Crystal  Space group  Case  lab value  Theory  Remark  Magnetic moment [μB/atom]
iron gallium oxide FeGa2O4  P-3m1  -  -  LDA+U  -  0.6
LaPdMnGe2  I-4m2  +2% biaxial strain in the (110) plane, other dimensions held  -  DFT-r2SCAN  -  0.8
MnCo intermetallic  Pm-3m  biaxially strained by +3.6% in the (110) plane  -  DFT-HSE06  -  2.9
YCo2Ni2Sn intermetallic  Cmmm  -  -  SCAN+rVV10  -  0.7
LiRuF6  P312  -  -  vdW-DF-C09  -  0.4
NbMoSeTe3  P3m1  -3% biaxial strain in the (0001) plane  -  N12-SX  -  0.1
Mn4Zn3GaPb4  Amm2  -  -  DFT-PBEsol  not the ground state  0.8
Ni2GeO4  Fd-3m  +1% biaxial strain in the (001) plane  -  PBEsol0  -  0.6
barium iridium nickel oxide Ba2IrNiO6  Fm-3m  biaxially strained by +1% in the (001) plane  -  DFT-r2SCAN  doubtful: two programs disagree under PBEsol  0.5
cerium copper germanide CeCuGe  P63/mmc  biaxially strained by +0.8% in the (0001) plane  unstrained CeCuGe (P63/mmc): saturation moment per atom = 0.4 μB (powder, 4.2 K, magnetization to 35 T extrapolated to zero field)  DFT-HSE06  -  0.3
MnCoNiCd  F-43m  -  -  SCAN  -  1.4
TiMnRhSn  F-43m  on the lattice of TiMnRhGe  -  DFT (LDA)  -  0.0
Ca2HfVSb4  P2/m  -  -  DFT-r2SCAN  -  0.2
HfTi2Cu3 intermetallic  P-3m1  same cell size and shape as HfTi2Zn3  -  AM05  -  0.4
MnFeAl2 intermetallic  P4/mmm  +2% biaxial strain in (100), no Poisson relaxation  unstrained MnFeAl2 (alloy, Pm-3m): saturation moment per atom = 0.4725 μB (5 K, vibrating sample magnetometry)  r2SCAN-L  -  0.6
Co4N  Pm-3m  -  -  DFT-PBEsol  -  1.2